DFT results

1. orthorhombic WP2, -2% equibiaxial strain in (100): r2SCAN (remark: without LO-TO splitting) top optical phonon 575 cm-1; vs measured: unstrained WP2 (Cmc21): highest zone-centre phonon = 550 cm⁻¹ (single crystal, Raman scattering)
2. ordered Hf0.5Zr0.5Ge (space group R-3m): PET-MAD-S 1.6 (machine-learned potential) shear modulus (Hill average) 51.22 GPa, Young's modulus (Hill average) 134.0 GPa, elastic constant C11 183.1 GPa, elastic constant C12 63.97 GPa, elastic constant C13 99.51 GPa, elastic constant C33 153.2 GPa
3. NdNi4In (space group F-43m): PBEsol volume 14.2 Å³/atom
4. In2GaPSb2 (space group P3m1): PBEsol elastic constant C44 23.34 GPa, Poisson's ratio (Hill average) 0.285, Vickers hardness (empirical estimate) 3.893 GPa, longitudinal speed of sound in a polycrystal 3.984 km/s, transverse speed of sound in a polycrystal 2.185 km/s, elastic Debye temperature 234.9 K
5. Rh3ZnGa2 (space group P4/mmm): r²SCAN+SOC density of states within about 0.4 eV of the Fermi level 0.222 states/eV per atom
6. Cu2Lu2STe3 (space group C2): MACE-MPA-0 (machine-learned potential) energy of formation -0.92 eV/atom
7. HgZn5S6 (space group C222): r2SCAN computed smallest direct gap 1.972 eV
8. Al2In2N2PAs (space group Pmm2), +1% equibiaxial strain in (100): PBEsol (remark: without LO-TO splitting) top optical phonon 568 cm-1
9. CsInS2 (space group C2/c): r2SCAN energy of formation -1.16 eV/atom
10. AlSiCN (space group P3m1): evGW0@r²SCAN computed smallest direct gap 6.025 eV
11. Co2HfSi2 (space group I4/mmm), +3% biaxial strain in the (100) plane, other dimensions held: r²SCAN+SOC density of states within about 0.2 eV of the Fermi level 0.458 states/eV per atom, energy relative to the unstrained cell 33.02 meV/atom, mean in-plane stress, positive in tension 12.55 GPa
12. Na2BaSrSb2 (space group P-4m2): N12 lowest optical phonon at the zone centre (negative if imaginary) 52.50 cm⁻¹
13. Sc2ZrIn (space group Pmm2): PBEsol density of states within about 0.2 eV of the Fermi level 0.949 states/eV per atom, mean Fermi velocity 2.314 10⁵ m/s, shear modulus (Hill average) 41.53 GPa, Young's modulus (Hill average) 105.5 GPa, Drude plasma energy (mean over directions) 2.833 eV, resistivity times mean free path, ρλ (mean over directions) 19.84 10⁻¹⁶ Ω m²
14. SrCu4Sb2 (space group R-3m): LDA volume 18.2 Å³/atom
15. CdGeAsSb (space group Cc), +2% equibiaxial strain in (100): PET-OMat-S (machine-learned potential) (remark: without LO-TO splitting) top optical phonon 223 cm-1
16. SrIn4 (space group I4/mmm): PET-MAD-S 1.6 (machine-learned potential) energy of formation -0.41 eV/atom
17. GeSSe (space group Pmn2_1): rev-vdW-DF2 density of states within about 0.4 eV of the Fermi level 0.232 states/eV per atom, shear modulus (Hill average) 20.76 GPa, Young's modulus (Hill average) 52.78 GPa, Poisson's ratio (Hill average) 0.271
18. BaSrCa2Bi2O (space group I4mm): BLYP computed band gap 0.80 eV
19. Ag2Rh5 (space group I4/mmm): PBEsol density of states within about 0.2 eV of the Fermi level 1.148 states/eV per atom, shear modulus (Hill average) 101.4 GPa, Young's modulus (Hill average) 263.2 GPa, elastic constant C11 414.2 GPa, elastic constant C12 106.0 GPa, elastic constant C13 157.2 GPa
20. MoN2 (space group P63/mmc), +1.6% uniaxial strain along [1-100]: r2SCAN computed smallest direct gap 1.246 eV
21. AgAlSiS4 (space group I-4), -0.5% equibiaxial strain in (001): LDA energy relative to the unstrained cell 0.132 meV/atom, mean in-plane stress, positive in tension -0.203 GPa
22. AlInGa2S4Se2 (space group P1), uniaxially strained by +1.6% along [010]: r2SCAN volume 24.3 Å³/atom
23. Ba2MgCdZn2Se6 (space group C2/m), +1.6% biaxial strain in the (010) plane: r2SCAN energy relative to the unstrained cell 2.582 meV/atom, mean in-plane stress, positive in tension 0.969 GPa
24. FrLiHgTeSe (space group C2221): r2SCAN density 6.485 g/cm³, mean distance to the nearest neighbour 2.964 Å, lattice constant a 6.490 Å, lattice constant b 15.57 Å, lattice constant c 6.457 Å, mean distance from Se to its 4 nearest neighbours 2.696 Å
25. In2Ga2SSe3 (space group Pm), -1% equibiaxial strain in (001): r²SCAN+D3(BJ) longest distance from S to its first shell of neighbours 2.553 Å, strain normal to the (001) plane 0.638 %
26. Ga2AlAsSb2 (space group P3m1), +0.75% uniaxial strain along [0001]: r2SCAN volume 27.2 Å³/atom
27. half-Heusler TiPtGe (space group F-43m), +2% uniaxial strain along [111]: rMS-RPBEl energy relative to the unstrained cell 4.920 meV/atom, uniaxial stress, positive in tension 4.705 GPa
28. HfAu3S4 (space group P-43m): HISS lowest optical phonon at the zone centre (negative if imaginary) -32.77 cm⁻¹
29. HfSn3O8 (space group C2/m): PBEsol volume 12.3 Å³/atom
30. ZnHgTi2O6 (space group R3), uniaxially strained by +1.2% along [0001]: HSE06 computed band gap 3.92 eV
31. Pd3Cu2Ge (space group Cmmm): PBEsol energy of formation -0.31 eV/atom
32. LiTiRhGe (space group F-43m): PET-MAD-S 1.6 (machine-learned potential) bulk modulus 136 GPa